Calculated properties

Formula, Symmetry, System, Theory, Remark, Result, lab value
monoclinic Pd₆B, C2/c, (101) surface, r²SCAN+rVV10, -, workfunction 5.1 eV, -
monoclinic V₆LuS₈, P2/c, -, hybrid DFT (HSE06), -, calculated lowest direct bandgap 1.06 eV, -
trigonal Ti₃CN, P3m1, -, DFT (r2SCAN), -, D_calc 4.83 g/cm^3; ΔE vs. competing phases 91 meV per atom; E_coh per atom 6.52 eV atom⁻¹; DOS at the Fermi level 0.43 per eV per atom, -
cubic AlSrBaSbO₆, F-43m, -, DFT (r2SCAN), -, shear modulus of elasticity 111 GPa; Young's modulus 274 GPa, -
KMoO3(OH), P212121, -, DFT (r2SCAN), -, calculated lowest direct bandgap 4.65 eV, -
CuSc7Zr8N16, Cm, -, DFT (r2SCAN), -, net magnetization 0.0 Bohr magnetons per atom, -
NaMn2Si2Te6, P-31c, -, DFT (r2SCAN), -, largest site-resolved magnetic moment 4.46 μ_B; magnetization 0.34 T; magnitude of the spin polarization at the Fermi level 97 %; energy gain of the FM state over the most stable alternative spin configuration 48 meV per magnetic atom, -
tetragonal SiSe₂, I4₁/a, -, "the study of doping limits (r²SCAN+rVV10, against HSE06's band edges)", -, "p-type pinning energy relative to the VBM -0.74 eV; depth of the n-type pinning level below the bottom of the conduction band -0.12 eV; higher of the two doping limits, each measured into the gap from its band edge -0.12 eV", -
orthorhombic TiB₂O₅, Pbcn, -, DFT (r2SCAN), -, shear modulus of elasticity 62 GPa; Young's modulus 161 GPa, -
orthorhombic CuP, Pbca, -, DFT (r2SCAN), -, atomic volume 14 Å³ per atom, -
Al₂Ca₃Ge₃O₁₂ garnet, -, -, DFT (r2SCAN), -, net magnetization 0.0 Bohr magnetons per atom, -
orthorhombic Al₄Sb₂Te₂Se, Cmc2₁, carriers: holes, "HSE06 with spin-orbit coupling where it matters, averaged at 300 K, over all directions", -, HSE06 mean hole effective mass m_h* 0.81 m₀, -
orthorhombic AgCaAsO₄, Pnma, (120) surface, DFT (r2SCAN), -, specific surface energy 0.6 J/m2, -
tetragonal Cd₉Hg₁₁Te₄S₁₆, P-4, -, r²SCAN+rVV10, -, net magnetization 0.0 Bohr magnetons per atom, -
tetragonal Pd₃Fe₇, P4/nmm, -, DFT (r2SCAN), -, shear modulus of elasticity 57 GPa; Young's modulus 154 GPa, "Pd3Fe7 (alloy, Fm-3m): Young's modulus = 72 GPa (295 K, vibrating reed)"
orthorhombic Ga₈Pd₃Tb₃, Cmcm, (010) surface, DFT (r2SCAN), -, workfunction 4.4 eV, -
trigonal ZnMg₂, P-3, (0001) surface, the study of adsorption in HSE06+D4 (starting from r²SCAN's structures), on one of two sides that nearly tie, energy of adsorption of OH from the D4-corrected HSE06 hybrid functional -1.42 eV; HSE06+D4 adsorption energy difference ΔE_Cl* − ΔE_OH* -0.31 eV, -
rhombohedral Sn₈Ti₁₃N₇, R-3m, (0001) surface, DFT (r2SCAN), -, r²SCAN adsorption energy E_ads of molecularly adsorbed H₂O -0.10 eV, -
orthorhombic Al₃ScC₃, Pnma, interstitial H atom, "the study of a defect (r²SCAN, against HSE06's band edges)", -, "energy of formation of the defect with the Fermi energy at the gap centre, in the growth limit that favours it 0.90 eV", -
monoclinic NbAg₈P₇N₁₆, C2, (100) surface, DFT (r2SCAN), -, ionization energy 5.2 eV, -
rhombohedral EuBaO₂, R-3m, (10-14) surface, DFT (r2SCAN), -, workfunction 2.2 eV, -
Ca18Mg5PtO24, P-1, (11-1) surface, DFT (r2SCAN), -, specific surface energy 1.1 J/m2, -
CoFeSi2O6, P21/c, -, r²SCAN+U, -, formation enthalpy -2.4 eV atom⁻¹, -
orthorhombic Y₂O₅C, Cmcm, (111) surface, r²SCAN+rVV10, -, VBM depth below vacuum (semi-local functional) 6.16 eV; electron affinity χ from a semilocal functional 1.38 eV, -